Calculated properties

Calculations on Ga$_3$AlN$_4$ in Cm (-3% (010) biaxial strain, out-of-plane dimension fixed) with HSE06@PBE yield a calculated lowest direct bandgap of 3.959 eV. Measurements on Ga3AlN4 (alloy, P63mc) find a band gap of 3.95 eV (film, 106 nm, 300 K, spectroscopic ellipsometry).
With rVV10, we obtain for PbGeSe3 in P3m1 a V/N of 26.2 Å³/atom.